strontium dioxide (#71) | HSE06 | cell volume per atom 15 Å^3/atom [lab value: SrO2 (I4/mmm): volume = 13.76 Å³/atom (diffraction)]
As7NSn4 (#146) | PBEsol | density of states N(E) averaged over approximately E_F ± 0.4 eV 0.359 states/eV per atom